DFT results

[r²SCAN] SnSi7 (P-43m), neutral Si vacancy (next to 4 Si), 32-atom cell: average outward movement of the atoms coordinating the defect site = -0.247 Å, largest displacement of a host atom = 0.518 Å
[HSE] MoSTe (P3̄m1, #164), sheet, 2 layers: calculated electronic band gap = 1.34 eV
[GGA-PBEsol] ScCu₂InO₄ (P3̄m1, #164), Zn_{In} center, under -1% of biaxial strain in the (0001) plane, 1 in 4: ΔE_sub = 1.04 eV
[DFT-LDA] KRb2Bi (F-43m): formation energy per atom = -0.43 eV per atom
[rSCAN] Au(0 0 1), 8.2 Å film: workfunction = 5.13 eV; vs observed: work function 5.47 eV (fcc, single crystal, (001) face)
[GGA-PBEsol] MgCu₂GeTe₄ (I4̄, #82), V_{Cu}× center (site 1 of 2), 32-atom cell, from the pure elements: formation energy = 0.44 eV
[HSE06@PBE] α-quartz SiO₂(0001), 9.1 Å film: VBM depth below vacuum = 9.73 eV; vs observed: SiO2 (amorphous): ionisation energy 9.4 eV
[GGA-PBE] wurtzite CdTe (P63mc), (10-10) surface, 12.1 Å film: γ_surf = 0.18 J/m2
[LDA+SOC] TiSi, (010) film, about 8 Å thick, with W for the outermost Ti: workfunction = 4.57 eV
[vdW-DF-cx] HfVO₄(0 0 1) (P2₁, #4), 5.0 Å film: workfunction = 2.84 eV
[r²SCAN] Ba₃ZrNb₂O₉ (P3̄m1, #164), Bi_{Nb} center, 25% Bi: electronic density of states near the Fermi level (within about 0.4 eV) = 0.145 states/eV per atom
[GGA-PBE] Ba₂MnO₃ (C2/c, #15), Oᵢ× center, 24-atom cell, from the pure elements (remark: not the ground state; doubtful): formation energy = -2.83 eV
[DFT-LDA] B1 PbS, V_{Pb}× center, 32-atom cell, S-rich: formation energy = 1.09 eV
[GGA-PBE] β-Ge₃N₄(0001) (P6₃/m, #176), 4.7 Å film: E_vac − E_CBM = 5.70 eV
[GGA-PBEsol] ordered Ga₀.₅Al₀.₅N (P3m1, #156), V_{N}× center (site 6 of 6), 48-atom cell (remark: doubtful): total spin moment ms of the cell = 0.125 μ_B, largest atomic spin magnetic moment = 0.006 μ_B
[GGA-PBEsol] In₆As₅Sb(0 1 0) (Cm, #8), 6.5 Å film: E_vac − E_CBM = 4.57 eV
[AM05] Co₃Cu (Pm3̄m, #221): magnetic moment = 1.30 Bohr magnetons per atom
[WC] AuMg₃ (P6₃/mmc, #194): mean atomic volume = 18.8 Å3/atom; vs observed: volume 19.72 Å³/atom (diffraction)
[GGA-PBE] Ta₂NbN₃(101̄0) (P6̄2m, #189), 4.4 Å film: mean NN distance = 2.110 Å, geometric slab thickness excluding atomic radii = 2.786 Å, smallest interatomic separation = 2.057 Å
[PW91] InBNP(112̄0) (P3m1, #156), 5.1 Å film: VBM depth below vacuum = 4.95 eV
[WC] Li4SiGeO6 (Cm), (010) surface, 9.5 Å film: E_vac − E_CBM = 1.78 eV
[WC] ordered CdSe₀.₇₅Te₀.₂₅ (Pmm2, #25): calculated electronic band gap = 0.40 eV
[GGA-PBEsol] L10 FePt(1 0 1) (P4/mmm, #123), 13.1 Å film: magnetic moment = 1.64 Bohr magnetons per atom
[r²SCAN] Sc₃In₂AlN₆ (P2/m, #10): direction-averaged hole mass mh (harmonic mean) = 0.341 mₑ, ΔE_mix vs. P2/m Sc₅AlN₆ and P2/m In₅AlN₆ = 29.19 meV/atom
[WC] HfWO₄(0 1 0) (Pmmm, #47), 10.3 Å film: workfunction = 3.25 eV
[GGA-PBEsol] RuZnB₄(1 1 0) (Pmm2, #25), 9.8 Å film: workfunction = 4.36 eV
[DFT-LDA] In6PAs3Sb2 (P3m1): electronic density of states near the Fermi level (within about 0.4 eV) = 0.509 states/eV per atom
[PBE+D3(BJ)] ordered LaAl₁.₅In₀.₅ (Pmm2, #25), Hg_{Al} center (next to 3 Al), 1 in 12 (remark: doubtful: it includes the strain energy of another functional's geometry): ΔE_sub = -0.06 eV
[PBE+D4] ZnAl₆SiN₈ (Pm, #6), Alᵢ× center, 32-atom cell, from the pure elements (remark: doubtful: it includes the strain energy of another functional's geometry): formation energy = 6.83 eV
[MACE-MPA-0 (machine-learned potential)] HgTiN2 (P3m1), C substituting for N (4-fold site), 1 in 18: ΔE_sub = 2.50 eV
[GGA-PBEsol] ZnGeO₂ (Pm, #6) (remark: doubtful): cell parameter a = 5.247 Å, cell length c = 6.874 Å
[r2SCANh] InP, Ge_{In} center, 1 in 27: calculated widest band gap in the vicinity of the Fermi level = 0.818 eV, calculated ε(lowest unoccupied) − ε(highest occupied) = 0.000 eV, largest atomic spin magnetic moment = 0.116 μ_B; vs observed: undoped InP (cubic (-43m), F-43m): band gap 1.35 eV